Relaxed structures from a DFT study of InSb (F-43m) with C on 6.25% of the In sites (9.0×10²⁰ cm⁻³); periodic array of neutral dopants, at the undoped r2SCAN+rVV10 lattice

They can include metastable forms, forms that only their symmetry keeps from distorting, and reference structures, such as a clean host or a free molecule. Many lattices were held, and may come from another functional.

A doped cell (In15CSb16), relaxed in r2SCAN on the undoped crystal's lattice:
{"group": "I-43m", "cell": {"a": 13.041}, "sites": [["C", "2a", 0, 0, 0], ["In", "6b", 0, 0, 0.5], ["In", "24g", 0.0029, 0.2424, 0.7576], ["Sb", "8c", 0.104, 0.104, 0.104], ["Sb", "24g", 0.1227, 0.3711, 0.3711]]}
